First-principles data

Compound & Space group & Case & Method & Remark & Result & lab value \\
\hline
Si3Ge2C3 & Cmm2 & - & PBE & - & formation energy from the elements 0.37 eV atom⁻¹ & - \\
boron subphosphide (B$_6$P) & R$\bar{3}$m & (0001) surface plane, 7.9 Å film & optB88-vdW & - & VBM depth below vacuum 5.65 eV & - \\
hcp ruthenium(0001) surface & P6$_3$/mmc & 4.3 Å film & PBEsol & - & average nearest-neighbour interatomic distance 2.508 angstrom; geometric slab thickness excluding atomic radii 1.970 angstrom; shortest nearest-neighbor distance 2.508 angstrom & - \\
InScN$_2$(110) surface & P4/mmm & 6.9 Å film & r2SCAN+D3(BJ)-ATM & - & surface energy σ 1.31 J/m^2 & - \\
CuPt-ordered InAlP2 & R3m & (11-20) surface, 8.0 Å film & LDA & - & calculated band gap 1.39 eV & In0.5Al0.5P (zincblende random alloy, F-43m): smallest direct gap = 2.6 eV (film, low-temperature optical absorption) \\
Cu$_3$LaBa$_2$O$_6$ & P4/mmm & neutral Ba vacancy, 24-atom cell, from the pure elements & AM05 & doubtful: it includes the strain energy of another functional's geometry & formation energy 7.67 eV & - \\
Ga$_2$In$_2$SSe$_3$ & Cm & - & PBE+D3 & - & m$_e$* 0.09 mₑ & - \\
Mo$_2$S$_3$Se & - & P substituting for S (site 2 of 3) in a sheet, 5.56% P & r2SCAN & - & thickness between the outermost atoms 3.255 angstrom; mean dopant–neighbour distance over the 3 closest atoms 2.402 angstrom; per-atom area change ΔA/A$_0$ 0.736 % & - \\
GaAlN$_2$(11$\bar{2}$0) surface & P3m1 & 7.9 Å film & PBE & - & VBM depth below vacuum 5.67 eV & - \\
TiGe2O6 & C2 & (001) surface, 17.3 Å film & LDA & - & surface energy σ 0.89 J/m^2 & - \\
PtNi$_3$GeSi$_3$ & Pm & - & revTPSS & doubtful: it includes the strain energy of another functional's geometry & enthalpy of mixing ΔH$_{mix}$ from the Pm end members Pt$_4$GeSi$_3$ and Ni$_4$GeSi$_3$ -0.083 meV/atom & - \\
nickel monosilicide (NiSi) & - & thin (100)-oriented layer, about 8 Å thick & PBE & - & E$_{vac}$ − E$_F$ 4.80 eV & - \\
Cd$_2$LaCa & Fm$\bar{3}$m & neutral antisite La on the Cd sublattice, 32-atom cell, from the pure elements & r2SCAN & - & formation energy 1.90 eV & - \\
RbCuTe & P4/nmm & (100) surface, 7.1 Å film & PBE & - & surface energy σ 0.10 J/m^2 & - \\
CuAu$_3$ & P4/mmm & under +1.5% of biaxial strain in the (001) plane & PBE & doubtful & cell length c 4.002 angstrom & - \\
Ga$_7$PAs$_4$Sb$_2$ & Cm & neutral antisite Sb on the As sublattice (site 2 of 4), 42-atom cell, from the pure elements & PET-OMat-S (machine-learned potential) & - & formation energy 0.44 eV & - \\
MoHfAs$_4$ & Cm & - & PET-OMAD-S (machine-learned potential) & - & G$_{Hill}$ 76.29 GPa; polycrystalline Young's modulus (Hill) 189.8 GPa & - \\
wurtzite CdTe & P63mc & (10-10) surface, 12.1 Å film & PBE & - & VBM depth below vacuum 5.31 eV & CdTe (F-43m): ionisation energy = 5.72 eV \\
Hf$_2$SnSr$_3$O$_9$ & Cmmm & - & PBE & - & m$_e$* 0.46 mₑ & - \\
MoPt2 & Immm & (001) surface, 4.2 Å film & PBE & - & calculated band gap 0.00 eV & - \\
Nb2N3 & P-3m1 & (10-10) surface, 10.4 Å film & PBEsol & - & surface energy σ 2.25 J/m^2 & - \\
Heusler Ni2MnSn & Fm-3m & - & vdW-DF-cx & - & density of electronic states g(E) within roughly 0.4 eV on either side of the Fermi level 0.657 states/eV per atom; spin polarization P close to the Fermi level -26.02 %; largest single-site spin moment (m$_{max}$) 3.406 μ_B & - \\
SnSiC2 & P3m1 & Sb substituting for Si (site 1 of 2), 1 in 8 & PBEsol & - & lattice constant a 3.358 angstrom; cell length c 10.96 angstrom; mean dopant–neighbour distance over the 4 closest atoms 2.168 angstrom; relative change in volume per atom 2.404 % & - \\
yttrium indium oxide (YInO$_3$) & R32 & - & MACE-MPA-0+D3(BJ) (machine-learned potential) & - & G$_{Hill}$ 55.70 GPa; polycrystalline Young's modulus (Hill) 148.6 GPa; elastic constant C$_{11}$ 248.0 GPa; elastic constant C$_{12}$ 132.8 GPa; elastic constant C$_{13}$ 108.2 GPa; elastic constant C$_{33}$ 179.6 GPa & - \\